Simulation summary

With r²SCAN, we obtain for ordered NaBa1.5Ca2.5B3N6 in P2/m an atomic volume of 15 Å³ per atom.
Calculations on scandium difluoride in P2_1/c with r²SCAN yield an atomic volume of 14 Å³ per atom.
With r²SCAN, we obtain for ω-zirconium an atomic volume of 23 Å³ per atom. Experiment gives Zr (Im-3m) a volume of 23.72 Å³/atom (diffraction).
With r²SCAN, we obtain for Mo8Si15S in P4mm an atomic volume of 13 Å³ per atom.